Simulation summary

Compound, Symmetry, Case, Method, Remark, Result, measured
rhombohedral RbCeS₂, R-3m, -, optB86b-vdW, -, volume per atom 29.1 A^3/atom, "volume 29.77 Å³/atom (293 K, diffraction)"
Ba2Zn2Al, C2/m, -, HSE, -, density of states within about 0.4 eV of the Fermi energy 0.550 states/eV per atom, -
NaCl-type barium monoxide, -, -, GGA-PBEsol, without LO-TO splitting, highest optical phonon frequency at Γ 78 cm-1, highest zone-centre phonon 146 cm⁻¹ (infrared TO mode)
tetragonal Cd₂SSe, I-42d, -, r²SCAN, -, volume per atom 27.1 A^3/atom, -
ZnCdAl2Br8, P1, -, rVV10, -, E_f -1.22 eV per atom, -
Y3Zn2Ga, P4/mmm, -, rev-vdW-DF2, -, density of states within about 0.2 eV of the Fermi energy 0.904 states/eV per atom, -
hexagonal YHBrI, P6₃mc, -, HSE06+D3, without LO-TO splitting, highest optical phonon frequency at Γ 1021 cm-1, -
Al2NP, Pmc21, -, mBJ, -, average electron effective mass 0.30 mₑ, -
tetragonal Y₂Sc₂CAs₂, I4/mmm, -, DFT-LDA, -, density of states within about 0.2 eV of the Fermi energy 0.810 states/eV per atom, -
orthorhombic NbMoAs₂, Imm2, -, HSE, -, theoretical electronic band gap 0.00 eV, -
orthorhombic Mg₂Ru₃In, Cmmm, -, BEEF-vdW, -, E_f 0.16 eV per atom, -
ZnAl2Se4, I-42m, -2% biaxial strain in the (110) plane, PET-MAD-S 1.6+D3(BJ) (machine-learned potential), without LO-TO splitting, highest optical phonon frequency at Γ 424 cm-1, -
orthorhombic TiCu₄Al, Cmmm, -, MACE-MPA-0 (machine-learned potential), without LO-TO splitting, highest optical phonon frequency at Γ 300 cm-1, -
Y2CuAl3, P3m1, -, MACE-MPA-0 (machine-learned potential), -, GH 49.29 GPa; Young's modulus (Voigt–Reuss–Hill average) 119.6 GPa; elastic constant C11 151.9 GPa; elastic constant C12 42.97 GPa; elastic constant C13 40.93 GPa; elastic constant C33 90.54 GPa, -
orthorhombic W₃Ti, Ama2, on the lattice of W3Mo, HISS+SOC, doubtful, density of states within about 0.2 eV of the Fermi energy 0.644 states/eV per atom, -
gallium antimonide-I, -, +4.5% shear strain between [110] and [001], r²SCAN, -, strain energy Es 7.907 meV per atom; σ_shear 1.948 GPa, -